BN in P-6m2 | r2SCAN+rVV10 | E − EZB -25.39 meV atom⁻¹
GaBAs₂ in R3m, +2.4% (0001) biaxial strain | PET-OMat-S (machine-learned potential) | volume per atom 19.4 Å³ per atom
zinc-blende AlSb, +1.5% uniaxial strain parallel to [001] | PBEsol+SOC | strain-induced change in total energy 1.095 meV atom⁻¹ | uniaxial normal stress (compression negative) 0.823 GPa
AlBPSb in P3m1 | DFT (r2SCAN) | volume per atom 19.5 Å³ per atom
CdZn₂Se₂Te in P3m1 | DFT-PBE | K0 48 GPa
RuCuAl₄ intermetallic in I422 | DFT-PBEsol | electronic density of states near the Fermi level (within about 0.2 eV) 0.493 states/eV per atom | C11 144.9 GPa | C12 149.3 GPa | C13 62.85 GPa | C33 183.0 GPa | C44 45.30 GPa
AlB2-type YB2 in P6/mmm | DFT (r2SCAN) | ρ0λ within the basal plane 11.19 10⁻¹⁶ Ω m² | c-axis resistivity–mean free path product 15.07 10⁻¹⁶ Ω m²
yttrium ruthenium boride (YRu₃B₂) in P6/mmm | DFT (LDA) | volume per atom 12.6 Å³ per atom; vs measured: volume 13.13 Å³/atom (diffraction)
ordered In₀.₅Al₀.₅N in P3m1 | revTPSS | conduction-band effective mass 0.11 m_0
zinc-blende SiGe in F-43m, +1% biaxial strain in the (001) plane | GFN1-xTB (tight binding) (remark: doubtful: the gap is so narrow that the bands may be inverted) | direction-averaged hole mass mh (harmonic mean) 0.205 m_0
gamma-TiCu in P4/nmm, +3% (001) biaxial strain | DFT (r2SCAN) | volume per atom 14.5 Å³ per atom; vs measured: unstrained TiCu (P4/nmm): volume 14.22 Å³/atom (diffraction)
RbO₃Cl in R3m, lattice fixed to that of RbO₃Br | DFT-PBEsol | K0 15 GPa
ordered PbTe₀.₇₅S₀.₂₅ in Pm3̄m | hybrid DFT (HSE06) (remark: doubtful: it includes the strain energy of another functional's geometry) | enthalpy of mixing ΔH_mix from the Fm3̄m end members PbTe and PbS 63.72 meV atom⁻¹
indium aluminum phosphide (In₂AlP₃) in I4̄m2 | MS2 | conduction-band effective mass 0.14 m_0
TiAl₃ intermetallic in Fmmm | PET-OMAD-S (machine-learned potential) | volume per atom 15.6 Å³ per atom
rock-salt SrSe, -0.75% uniaxial strain parallel to [001] | DFT-PBE | direction-averaged hole mass mh (harmonic mean) 0.420 m_0 | strain-induced change in total energy 0.535 meV atom⁻¹ | uniaxial normal stress (compression negative) -0.739 GPa
rubidium oxide (RbO₂) in I4/mmm | DFT-PBEsol | E_form -0.83 eV/atom; vs measured: RbO2 (tetragonal CaC2 type, I4/mmm): formation enthalpy -285 kJ/mol (298 K)
GaAl₂P₂As in I4̄m2 | DFT (LDA) (remark: without LO-TO splitting) | highest Γ-point phonon frequency 444 1/cm
barium lead selenide (Ba₃PbSe₄) in Pm3̄m | DFT-PBE | conduction-band effective mass 0.20 m_0
calcium copper nitride (CaCuN) in P6₃/mmc | DFT (r2SCAN) | crystal density 4.917 g/cm^3 | mean nearest-neighbour (NN) spacing 2.285 Å | cell length a 3.567 Å | unit-cell edge length c 7.208 Å | average distance from the N site to its 3 nearest neighbors 2.060 Å
CsCl-type ScMg | DFT (r2SCAN) | electronic density of states near the Fermi level (within about 0.2 eV) 1.066 states/eV per atom | Fermi-surface average of vF 3.611 10⁵ m/s | unscreened plasma energy averaged over polarisation directions 4.514 eV | ρ0λ averaged over transport directions 10.04 10⁻¹⁶ Ω m²
sodium indium oxide (NaInO₂) in R3̄m, +1% uniaxial strain parallel to [0001] | mBJ (remark: doubtful) | direction-averaged hole mass mh (harmonic mean) 1.859 m_0
chalcopyrite MgGeAs₂ | PET-OMAD-S (machine-learned potential) | C44 32.48 GPa | ν (Hill average) 0.305 | aggregate compressional wave velocity VP 4.593 km s⁻¹ | transverse acoustic velocity vT in polycrystalline form 2.431 km s⁻¹ | Debye temperature derived from elastic moduli 278.0 K
fcc Cu, +1.6% (001) biaxial strain | DFT-PBE | volume per atom 12.1 Å³ per atom; vs measured: unstrained Cu (Fm-3m): volume 11.58 Å³/atom (diffraction)